{"compound": "Sr2BiGaO6", "space_group": "I4/m", "method": "r2SCAN meta-GGA", "volume [Å³ per atom]": 13}
{"compound": "La2TeS2", "space_group": "Pnma", "method": "r2SCAN meta-GGA", "volume [Å³ per atom]": 28}
{"compound": "Li3GdSb2", "space_group": "P-3m1", "method": "r2SCAN meta-GGA", "volume [Å³ per atom]": 22}
{"compound": "Cs3C8", "space_group": "R-3m", "method": "r2SCAN+rVV10", "volume [Å³ per atom]": 30}
{"compound": "BaNiGe", "space_group": "Pnma", "method": "r2SCAN meta-GGA", "volume [Å³ per atom]": 25, "measured": "volume 25.03 Å³/atom (293 K, diffraction)"}
{"compound": "PbMgF6", "space_group": "R-3", "method": "r2SCAN+rVV10", "volume [Å³ per atom]": 13, "measured": "volume 13.88 Å³/atom (diffraction)"}
{"compound": "CaLa3", "space_group": "Pm-3m", "method": "DFT (PBE)", "volume [Å³ per atom]": 38}
{"compound": "Rb3GdV2O8", "space_group": "P-3m1", "method": "r2SCAN meta-GGA", "volume [Å³ per atom]": 18}